formula & symmetry & case & method & remark & result & experiment \\
\hline
VAsCl & - & sheet & DFT (PBE) & - & net spin moment 0.33 μ_B/atom & - \\
CrGeTe$_{3}$ & - & sheet & DFT-LDA & - & electron affinity χ 4.90 eV & - \\
GaN & P-6m2, #187 & - & GW (G0W0@LDA) & - & theoretical energy band gap 2.24 eV & GaN (P63mc): band gap 3.42 eV (direct) \\
β-TaNO & P21/c & - & AM05 & - & volume 10.6 Å^3/atom & volume 10.76 Å³/atom (diffraction) \\
wurtzite AlN & P63mc & +2.4% biaxial strain in the (11-20) plane & DFT (PBEsol) & - & frequency of the lowest Γ-point optical mode (negative values denote imaginary frequencies) 227.8 cm^-1 & - \\
CsCl-type RuTa & - & - & AM05 & - & D(E) averaged from about 0.2 eV below to about 0.2 eV above E$_{F}$ 1.459 states/eV per atom; average Fermi velocity 3.367 10⁵ m/s & - \\
Bi$_{2}$Se$_{2}$Te & - & sheet, biaxial strain ε$_{∥}$ = +1% & HSE06@PBE & - & electron affinity χ 4.79 eV & - \\
SrO$_{2}$ & I4/mmm, #139 & - & optB88-vdW & - & electron band mass 1.04 mₑ & - \\
rock-salt SrO & Fm-3m, #225 & - & GW (G0W0@PBE) & - & theoretical smallest direct gap 5.002 eV & smallest direct gap 5.79 eV (NaCl type, single crystal, 2 K, direct gap at X point) \\
CrWO$_{6}$ & P4/mbm, #127 & - & PET-OMAD-S (machine-learned potential) & without LO-TO splitting & ω$_{max}$(Γ) 1024 cm^-1 & - \\
ordered Sn$_{0.125}$Ge$_{0.875}$Te & Cm, #8 & - & rVV10 & - & formation energy per atom -0.13 eV per atom & - \\
alpha-Cr$_{2}$O$_{3}$ & - & - & DFT-LDA & - & maximum local spin moment 2.282 Bohr magnetons & ordered moment 2.48 μB (for Cr, spherical neutron polarimetry) \\
NaLaZr2O6 & Amm2 & - & r2SCAN+D3(BJ)-ATM & - & volume 14.0 Å^3/atom & - \\
TaSiC2 & P3m1 & +1.5% biaxial strain in the (0001) plane, other dimensions held & AM05 & doubtful & D(E) averaged from about 0.4 eV below to about 0.4 eV above E$_{F}$ 0.187 states/eV per atom & - \\
NaCl-type SnSe & - & (001) biaxial strain, ε = +0.8% & DFT (r2SCAN) & - & energy difference ΔE with respect to the unstrained lattice 1.469 meV per atom; mean in-plane stress σ$_{∥}$ (positive = tensile) 1.105 GPa & - \\
Al$_{3}$Cu & C2/m, #12 & - & r2SCAN+D4 & - & formation energy per atom -0.05 eV per atom & - \\